First-principles data

We ran PET-OMat-S (machine-learned potential) on AgHg2InSe2S2 [Cm] and found that its volume per atom is 27.9 Å³/atom.
We ran mBJ on tetragonal Hf2NbO8Sc [I-4m2, no. 119] and found that its directionally averaged hole effective mass (harmonic mean) is 3.284 mₑ.
We ran GLLB-SC on cubic carbon diselenide [Pa-3, no. 205] (at 1.5 GPa) and found that its directionally averaged hole effective mass (harmonic mean) is 0.961 mₑ.
Experimentally, As2Se3 (amorphous) has an optical gap of 1.75 eV (approximate). We ran HSE06+D3(BJ) on orthorhombic arsenic triselenide [Pnma, no. 62] and found that its calculated energy band gap is 1.26 eV.
We ran AM05 on tetragonal MgO3Zn2 [I-4m2, no. 119] and found that its formation enthalpy is -1.76 eV atom⁻¹.
We ran MACE-MPA-0 (machine-learned potential) on cubic iron monoaluminide [Pm-3m, no. 221] (sheared by +4.5% between the [001] and [110] axes) and found that its strain energy is 10.50 meV per atom and its shear component of the stress tensor is 6.426 GPa.
When rhombohedral Cu2Pd3 [R-3m, no. 166] is calculated with r2SCAN+SOC, the volume per atom is 13.7 Å³/atom.
When Pt3Ge [I4/mcm] (at 3 GPa) is calculated with r2SCAN meta-GGA, the lattice parameter a is 5.508 Å, the c-axis length is 7.966 Å, the crystal density is 18.08 g/cm³, the mean nearest-neighbour (NN) spacing is 2.557 Å, the shortest Ge–X distance (X in the first shell) is 2.492 Å and the longest Ge–neighbour distance in the first coordination sphere is 3.116 Å.
We ran DFT (PBEsol) on cubic AsBi2Ca6N [Fm-3m, no. 225] and found that its me* is 0.04 mₑ.
We ran r2SCAN meta-GGA on monoclinic C2CdN2S2 [C2/c, no. 15] (remark: doubtful) and found that its directionally averaged hole effective mass (harmonic mean) is 1.461 mₑ.
When orthorhombic ordered Ge0.25Si0.75O2 [Cmmm, no. 65] (at the lattice parameters of SnSi3O8) is calculated with DD-PBE0, the calculated energy band gap is 5.50 eV.
When tetragonal Co4CuPt5 [P4/mmm, no. 123] (+3% isotropic strain within the (001) plane) is calculated with r2SCAN meta-GGA, the volume per atom is 13.7 Å³/atom.
When zinc-blende manganese telluride (-1.5% isotropic strain within the (111) plane) is calculated with HSE06 hybrid DFT, the magnetic moment per atom is 2.50 μB/atom.
When tetragonal CuMn3P4Sr2 [P-4m2, no. 115] is calculated with WC, the magnetic moment per atom is 1.13 μB/atom.
We ran DFT (PBEsol) on Gd3Co2Zn [P4/mmm] (remark: doubtful) and found that its crystal density is 9.302 g/cm³, its mean nearest-neighbour (NN) spacing is 2.898 Å, its lattice parameter a is 3.356 Å, its c-axis length is 10.38 Å and its average Gd-site bond length (first coordination sphere) is 3.097 Å.
In experiments on Fe (Im-3m), the volume is 11.70 Å³/atom (8 K, diffraction). When hcp iron (++− spin pattern) is calculated with DFT (PBEsol), the volume per atom is 9.8 Å³/atom.
We ran DFT-LDA on tetragonal HfNi6Sb [P4/mmm, no. 123] (remark: doubtful: it includes the strain energy of another functional's geometry) and found that its formation enthalpy is -0.34 eV atom⁻¹.
We ran PET-OMat-S (machine-learned potential) on hexagonal AgAlY [P-62m, no. 189] and found that its lowest zone-centre optic mode frequency (negative when imaginary) is 87.64 cm-1.
When MnCoPtAu6 [Cm] is calculated with r2SCAN+rVV10 (remark: doubtful: it includes the strain energy of another functional's geometry), the formation enthalpy is -0.08 eV atom⁻¹.
In the lab, CrB2 (P6/mmm) shows an ordered moment of 0.5 μB (hexagonal C32 (AlB2-type), single crystal, for Cr, neutron scattering). We ran TM on AlB2-type CrB2 [P6/mmm] and found that its density of states N(E) averaged over approximately EF ± 0.2 eV is 0.649 states/eV per atom, its average vF is 3.137 10⁵ m/s, its spin polarization near EF is 49.29 % and its largest on-site spin moment is 1.530 Bohr magnetons.
We ran AM05 on monoclinic Ag2Ca2GaSn3 [Cm, no. 8] (at 0.5 GPa) and found that its calculated energy band gap is 0.00 eV.
When orthorhombic CaKNb2O6 [Cmmm, no. 65] is calculated with SCAN, the density of states N(E) averaged over approximately EF ± 0.2 eV is 0.180 states/eV per atom.
We ran r2SCAN meta-GGA on rhombohedral Co8TiY3 [R3m, no. 160] (remark: doubtful) and found that its lattice parameter a is 5.007 Å, its c-axis length is 24.29 Å, its crystal density is 7.425 g/cm³, its mean nearest-neighbour (NN) spacing is 2.593 Å, its shortest Ti–X distance (X in the first shell) is 2.814 Å and its longest Ti–neighbour distance in the first coordination sphere is 3.044 Å.
We ran DFT (PBEsol) on rhombohedral As3BiGa3In [R3m, no. 160] and found that its formation enthalpy is -0.12 eV atom⁻¹.
We ran DFT (PBEsol) on rhombohedral Au5Sn [R32, no. 155] and found that its R(589 nm) is 69.18 %, its n at 589 nm is 1.779, its absorption index k at 589 nm is 3.920 and its absorption index k at 193 nm is 1.747.
When monoclinic CoNi2RhRu2 [Cm, no. 8] is calculated with HSE06 hybrid DFT (remark: doubtful), the volume per atom is 12.8 Å³/atom.
We ran SevenNet-0 (machine-learned potential) on rhombohedral Cs3In3P2 [R-3m, no. 166] (remark: doubtful: it relaxed to a cell whose proportions differ from the given one's by over 8%; without LO-TO splitting) and found that its ω_max(Γ) is 204 cm-1.
We ran r2SCANh on orthorhombic Gd3O7Sb [Cmcm, no. 63] and found that its magnetic moment per atom is 1.91 μB/atom.
When hexagonal BaO4Pb3 [P-62c, no. 190] is calculated with TASK, the directionally averaged hole effective mass (harmonic mean) is 1.109 mₑ.
When rhombohedral magnesium thioaluminate [R-3m, no. 166] is calculated with r2SCAN+D3(BJ), the directionally averaged hole effective mass (harmonic mean) is 0.966 mₑ, the polycrystalline shear modulus in the Voigt-Reuss-Hill approximation is 24.27 GPa, the isotropic Young's modulus in the Voigt–Reuss–Hill (VRH) scheme is 61.19 GPa, the second-order elastic constant C11 is 120.4 GPa and the second-order elastic constant C12 is 43.35 GPa.
Measurements on C14H8ClNO2 (P212121) find a volume of 10.99 Å³/atom (294 K, diffraction). We ran rVV10 on orthorhombic C14H8ClNO2 [P2_12_12_1, no. 19] and found that its volume per atom is 10.3 Å³/atom.
When monoclinic AgBiCuF8 [Cm, no. 8] (uniaxial strain ∥ [100]: -2.25%, transverse dimensions constant) is calculated with r2SCAN meta-GGA, the largest on-site spin moment is 0.776 Bohr magnetons.